Simulation summary

Calculations on RbGeBrI2 (Cm) (+3.6% uniaxial strain along [001]) with GGA-PBEsol yield a theoretical band gap of 0.88 eV. Calculations on FeSbAsS (P4/nmm) with GGA-PBE yield a density of states within about 0.2 eV of the Fermi level of 0.633 states/eV per atom, a spin polarisation near the Fermi level of -38.56 % and a largest spin moment on one atom of 1.988 μB. Calculations on GeSnO4 (Cmmm) with GGA-PBEsol yield a theoretical smallest direct gap of 0.560 eV. With MACE-MPA-0 (machine-learned potential), we obtain for V₂Ti₃Ge₃ (P6₃/mcm, no. 193) a bulk modulus of 160 GPa. With GGA-PBEsol, we obtain for scandium aluminate (ScAlO₃) (R3c, no. 161) (-1.5% isotropic strain within the (0001) plane) a volume of 9.6 Å³/atom. Experimentally, unstrained ScAlO3 (Pnma) has a volume of 9.30 Å³/atom (diffraction). With r²SCAN, we obtain for Ca₂Br₃Cl (Pm, no. 6) (uniaxially strained by +1.2% along [001]) (remark: doubtful) a hole mass (harmonic mean over directions) of 1.693 m_e. Calculations on BiTi₄NaO₈ (R3m, no. 160) with SevenNet-0 (machine-learned potential) yield an elastic constant C44 of 12.24 GPa, a Poisson's ratio (Hill average) of 0.399, a longitudinal speed of sound in a polycrystal of 5.443 km/s, a transverse speed of sound in a polycrystal of 2.235 km/s and an elastic Debye temperature of 325.8 K. Calculations on Al5GaN6 (P31m) with PBE0@PBE yield a theoretical band gap of 5.59 eV. With optB88-vdW, we obtain for TiNb₂HfO₈ (Pmm2, no. 25) a magnetic moment of 0.04 μB/atom. With optB86b-vdW, we obtain for Ti2NbMoC4 (P2/m) a formation energy of -0.67 eV/atom. Calculations on Ge3Si7 (I-4m2) with optB88-vdW (remark: doubtful: it includes the strain energy of another functional's geometry) yield a formation energy of 0.02 eV/atom. Calculations on Co₉Fe (P-6m2, no. 187) with SevenNet-0 (machine-learned potential) yield a bulk modulus of 111 GPa. With GGA-PBEsol, we obtain for Ge2HfN4 (Cc) (+0.5% biaxial strain in the (100) plane) a longest distance from N to its first shell of neighbours of 2.073 Å and a strain normal to the (100) plane of -0.313 %. With GGA-PBEsol, we obtain for a sheet of SnGeSe₂ a lattice constant a of 4.069 Å, a lattice constant b of 4.229 Å, a mean distance to the nearest neighbour of 2.601 Å, a height between the outermost atoms of 2.674 Å, a shortest distance from Se to its first shell of neighbours of 2.519 Å and a longest distance from Se to its first shell of neighbours of 3.036 Å. With PBE0, we obtain for Al₃Y₂BN₆ (Cm, no. 8) a theoretical smallest direct gap of 4.168 eV. With vdW-DF-C09, we obtain for oxygen (O) (P3₂21, no. 154) a theoretical smallest direct gap of 3.649 eV. Calculations on titanium disulfide (TiS₂) (P-3m1, no. 164) (uniaxially strained by +2.25% along [11-20]) with WC (remark: doubtful) yield a density of states within about 0.2 eV of the Fermi level of 0.180 states/eV per atom. With WC, we obtain for Co₉Ta₂Ti (P4/mmm, no. 123) a theoretical band gap of 0.00 eV. With PET-OMat-S (machine-learned potential), we obtain for AlGaAsSb (R3m, no. 160) (uniaxially strained by +2% along [0001]) (remark: without LO-TO splitting) a highest zone-center phonon of 311 cm-1. Calculations on tantalum pentoxide (Ta₂O₅) (Cmmm, no. 65) with PET-OMat-S (machine-learned potential) yield an energy relative to the I4/mmm structure of -122.8 meV/atom. With GGA-PBEsol, we obtain for HfY₂BaO₆ (R32, no. 155) a hole mass (harmonic mean over directions) of 1.603 m_e. Calculations on δ-tungsten carbide ((0001) plane strained biaxially by -4.5%, remaining dimensions unchanged) with GGA-PBE yield a theoretical band gap of 0.00 eV. In the lab, unstrained WC (P-6m2) shows a band gap of 0 eV (a metal, no gap). Calculations on Sr (Im-3m) with GGA-PBE (remark: doubtful) yield a Drude plasma energy (mean over directions) of 2.471 eV. Calculations on hcp magnesium (P6₃/mmc, no. 194) (4 GPa) with GGA-PBE yield a volume of 20.9 Å³/atom. Experimentally, Mg (P63/mmc) at ambient pressure has a volume of 23.24 Å³/atom (diffraction). With MS2, we obtain for zinc-blende AlAs (F-43m) an electron effective mass of 0.32 m_e. When it is measured, the electron mass is 0.35 m_e (zincblende, X minimum). Calculations on CdHgSeTe (P3m1) (-1% biaxial strain in the (0001) plane) with Stillinger-Weber (force field) yield an energy relative to the unstrained cell of 1.673 meV/atom and a mean in-plane stress, positive in tension of -0.866 GPa. Calculations on hexagonal silver oxide (P-3m1, no. 164) (+1.5% isotropic strain within the (0001) plane) with PET-MAD-S 1.6 (machine-learned potential) (remark: without LO-TO splitting) yield a highest zone-center phonon of 315 cm-1. As measured, unstrained Ag2O (Pn-3m) has a highest zone-centre phonon of 540 cm⁻¹ (powder, 300 K, far-infrared absorption). With GGA-PBEsol, we obtain for TiZrSr₂O₆ (P4mm, no. 99) a density of 5.234 g/cm³, a mean distance to the nearest neighbour of 2.092 Å, a lattice constant a of 3.992 Å, a lattice constant c of 8.168 Å and a shortest distance from Ti to another atom of 1.801 Å. With revTPSS, we obtain for FeSi-type manganese monosilicide (+0.5% isotropic strain within the (001) plane) a density of states within about 0.2 eV of the Fermi level of 0.522 states/eV per atom, a spin polarisation near the Fermi level of -72.44 % and a largest spin moment on one atom of 1.059 μB. In the lab, unstrained MnSi (B20, P213) shows an ordered moment of 0.4 μB (for Mn, approximate, low-temperature helical phase). Calculations on Al₆CuPt₂ (I4/mmm, no. 139) (-0.75% isotropic strain within the (001) plane) with GGA-PBE (remark: without LO-TO splitting) yield a highest zone-center phonon of 309 cm-1. With GGA-PBE, we obtain for CoScB₄ (Pbam, no. 55) a volume of 8.7 Å³/atom. Calculations on spinel manganese gallate with LDA+U yield a largest spin moment on one atom of 4.430 μB. Measurements on it find an ordered moment of 3.6 μB (spinel, for Mn, Mn2+ on tetrahedral A sites, neutron diffraction).